| compound | space group | measured | functional | theoretical band gap [eV] |
|---|---|---|---|---|
| tantalum molybdenum oxide TaMoO5 | #15 | - | GW (G0W0@r2SCAN) | 1.12 |
| Ca6AsP2N | #14 | - | HSE06 | 1.84 |
| MnSb2O6 | #136 | MnSb2O6 (P321): band gap = 1.78 eV (nanostructure, photoacoustic spectroscopy) | HSE06 | 0.96 |
| CaFeO2I | #12 | - | HSE06 | 2.36 |